DFT results

revTPSS predicts that Ta3VC2 [P63/mmc] has a magnetization M of 0.3 Bohr magnetons per atom.

SevenNet-0 (machine-learned potential) gives C15 HfV2 [No. 227] an average volume per atom of 16 Å³/atom. When it is measured, the volume is 16.97 Å³/atom (diffraction).

PBE+D3(BJ) gives rhombohedral I3 P1 [No. 148] a theoretical density of 4.730 g/cc, a mean nearest-neighbour (NN) spacing of 2.539 Å, a lattice parameter along the a axis of 7.000 Å, a c-axis length of 20.43 Å and an average nearest-neighbor distance at the 6-coordinate P site of 2.898 Å. As measured, I3 P1 (hexagonal, P63) has a density of 4.18 g/cm³ (X-ray density).

PBE gives monoclinic Cd5 Hg5 S2 Se8 [No. 8] an average volume per atom of 30 Å³/atom.

LDA gives tetragonal Ag1 Na1 Te1 [No. 129] a B_0 of 38 GPa.

PW91 predicts that a two-dimensional structure of Cl3 Y1 (on the lattice of InCl3) has an electron affinity of 3.6 eV.

PBE predicts that rhombohedral Ba4 Hf1 O6 [No. 167] (-0.5% biaxial strain in the (0001) plane) has a strain energy E_s of 0.532 meV atom⁻¹ and an average in-plane normal stress (+ tensile, − compressive) of -0.788 GPa.

r2SCAN gives tetragonal O6 Sr2 Ti1 Zr1 [No. 87] (-1.5% uniaxial strain along [110]) a strain energy E_s of 2.649 meV atom⁻¹ and a uniaxial tensile stress (negative in compression) of -4.181 GPa.

PBE+D3(BJ) gives monoclinic Mo4 S7 Se1 [No. 8] (+1.5% uniaxial strain along [010]) a calculated minimum direct band gap of 1.391 eV.

PBEsol predicts that Y6ScAlN8 [C2/m] has an average volume per atom of 13 Å³/atom.

PBEsol gives HfZrTiN3 [C2/m] (-0.5% biaxial strain in the (001) plane) an average volume per atom of 11 Å³/atom.

optB88-vdW gives triclinic Ge1 Sc2 Se2 Te2 [No. 1] a calculated E_gap of 0.0 eV.